formula, space group, system, experiment, method, cell volume per atom [Å3/atom]
Ca₂SnO₄, No. 55, "biaxial ε∥ = -3%, (001) plane", unstrained Ca2SnO4 (Pbam): volume = 13.02 Å³/atom (diffraction), DFT-HSE06, 12
Ge₃As₄, No. 215, -, -, mBEEF, 23
In₄AsP₃, No. 221, -, -, DFT (LDA), 20
In₂SnI₄, No. 12, external pressure of 0.5 GPa, -, PET-OMAD-S (machine-learned potential), 36